Calculated properties

formula, space group, system, functional, remark, result, measured
Ba8Pb2AsP, Amm2, -, rSCAN, -, DOS within ~0.4 eV of EF 0.559 states/eV per atom, -
TiSn2S4Se2, "P3m1, trigonal", -, PET-MAD-S 1.6+D3(BJ) (machine-learned potential), without LO-TO splitting, highest optical phonon frequency at Γ 370 1/cm, -
4H-SiC, "P63mc, hexagonal", at 3 GPa, HSE06+D3(BJ), -, calculated energy band gap 3.17 eV, "SiC (4H, P63mc) at ambient pressure: band gap = 3.26 eV (below 5 K)"
GeCrTe3, -, "sheet, +2% biaxial strain in its plane", PBE, -, valence band maximum below the vacuum level 5.19 eV, -
SnCoPF, "P4/mmm, tetragonal", -, PBE, -, lowest Γ-point phonon frequency excluding acoustic modes (imaginary reported as negative) -119.9 1/cm, -
Al4PAs3, "Cm, monoclinic", -, PBE+D3(BJ), -, average volume per atom 22.1 Å3/atom, -
ZrTiCl8, "P2, monoclinic", -, r2SCAN+D3(BJ), -, minimum first-shell coordination distance d_min of Ti 2.179 Å; distance from titanium to the furthest atom in its first coordination sphere 2.570 Å, -
CoCuRh4O8, F-43m, -, RPBE, -, largest atomic spin magnetic moment 2.415 μ_B, -
CoMn, "R-3m, rhombohedral", under +1.2% shear between [11-20] and [0001], revPBE, -, magnetic moment per atom 0.47 Bohr magnetons per atom, -
PtPd2NiSi4, "Pm, monoclinic", -, r2SCAN, -, formation energy -0.54 eV per atom, -
KH2PO3Te, "Cm, monoclinic", -, HSE06@PBE, -, calculated energy band gap 4.04 eV, -
1T-HfSe2, -, -, r2SCAN+rVV10, -, average volume per atom 25.2 Å3/atom, -
Tl2Cd2Cl3I3, "P-4m2, tetragonal", -, PBE, -, volumetric mass density 4.852 g cm⁻³; mean nearest-neighbour (NN) spacing 2.941 Å; a-axis lattice constant 5.029 Å; unit cell dimension c 15.16 Å; mean bond length between the Tl site and its 12 nearest neighbours 4.038 Å, -
CdZnO2, Cm, -3% biaxial strain in the (001) plane, PBE, -, distance from cadmium to the furthest atom in its first coordination sphere 2.244 Å; perpendicular strain ε⊥ along the (001) normal 3.424 %, -
MgCdSi, I-4m2, -, SevenNet-0 (machine-learned potential), -, elastic constant C11 74.84 GPa; elastic constant C12 21.05 GPa; elastic constant C13 43.52 GPa; elastic constant C33 91.74 GPa; elastic constant C44 -53.47 GPa, -
MoW2Se9, "Cmmm, orthorhombic", -, r2SCAN, -, formation energy 0.13 eV per atom, -
NiCuZn2, "Pmmm, orthorhombic", under biaxial strain of +2.4% in the (010) plane, r2SCAN, -, calculated energy band gap 0.00 eV, -
SbF3, "Fm-3m, cubic", -, PBE, -, average volume per atom 11.5 Å3/atom, SbF3 (Ama2): volume = 16.76 Å³/atom (diffraction)
Sr2Ge2As3Cl3, "Cm, monoclinic", -, PBE, -, average volume per atom 28.0 Å3/atom, -
MnNiSe2, "P-3m1, trigonal", at 2.5 GPa, PET-OMat-S (machine-learned potential), -, average volume per atom 16.6 Å3/atom, -
TaNb5N6, "P-6m2, hexagonal", -, PBEsol, -, average volume per atom 10.6 Å3/atom, -
body-centered cubic Co, -, -, PBEsol, -, DOS within ~0.2 eV of EF 1.488 states/eV per atom; mean carrier speed at the Fermi energy 3.150 10⁵ m/s; spin polarisation near the Fermi level -80.71 %; largest atomic spin magnetic moment 1.700 μ_B, "Co (Im-3m): ordered moment = 1.7 μB (film, for Co)"
TiMoN2, P-3m1, on the lattice of ZrMoN2, PET-OMAD-S (machine-learned potential), without LO-TO splitting, highest optical phonon frequency at Γ 479 1/cm, -
B2 MnPd, -, -, SCAN, "doubtful: the cells may differ in a second way, such as a distortion that only some of them made, so their differences needn't come from the stated change", largest atomic spin magnetic moment 4.119 μ_B, "MnPd (CuAuI type, P4/mmm): ordered moment = 4.4 μB (for Mn, 298 K, neutron diffraction)"